DFT results

When ε-zirconium dihydride (space group I4/mmm, tetragonal) is calculated with r2SCAN, the volume per atom is 9.2 Å^3/atom. In experiments on ZrH2 (I4/mmm), the volume is 9.09 Å³/atom (diffraction).

We ran r2SCAN on NaYMo2O8 (space group P422) and found that its magnetic moment is 0.00 μ_B/atom.

We ran r2SCAN+U+rVV10 on Mo2O3 (space group R-3c) and found that its ρ_calc is 6.68 g cm⁻³.

We ran r2SCAN on MnRhSb (space group F-43m, cubic) and found that its shear modulus is 36 GPa and its E is 100 GPa.

We ran r2SCAN+U on NaV2F6 (space group P2/c, monoclinic) and found that its ΔE_f is -3.10 eV/atom.

We ran PBE on ordered AgTe0.5S1.5 (space group Cc, monoclinic) and found that its volume per atom is 24.7 Å^3/atom. Experiment gives it a volume of 22.90 Å³/atom (diffraction).

When β-zirconium nitride chloride is calculated with PBE, the ρ_calc is 3.98 g cm⁻³, the energy relative to competing phases is -167 meV/atom and the cohesive energy of the solid is 6.14 eV/atom.

When ThAsSe (space group P4/nmm) is calculated with r2SCAN, the magnetic moment is 0.00 μ_B/atom.

We ran r2SCAN+rVV10 on Na2SnGeSe4 (space group P2/m) and found that its magnetic moment is 0.00 μ_B/atom.

We ran r2SCAN+rVV10 on Si2H6S (space group Pnn2) and found that its ΔE_f is -0.13 eV/atom.

We ran r2SCAN on Ag2BaGeTe4 (space group I222, orthorhombic) and found that its ΔE_f is -0.61 eV/atom.

We ran HSE06 on AgMn2FeS4 (space group I-42m) and found that its ΔE_f is -0.86 eV/atom.

When PtHg4 (space group Im-3m, cubic) is calculated with PBE, the volume per atom is 25.8 Å^3/atom. As measured, it has a volume of 23.83 Å³/atom (diffraction).

We ran r2SCAN+rVV10 on AgRhP2Se6 (space group C2/c, monoclinic) and found that its magnetic moment is 0.00 μ_B/atom.

When CaNi2Ga (space group P63/mmc) is calculated with r2SCAN+rVV10, the magnetic moment is 0.00 μ_B/atom.

When K2PdO3 (space group C2/m, monoclinic) (spin polarisation off) is calculated with PBE, the volume per atom is 14.6 Å^3/atom.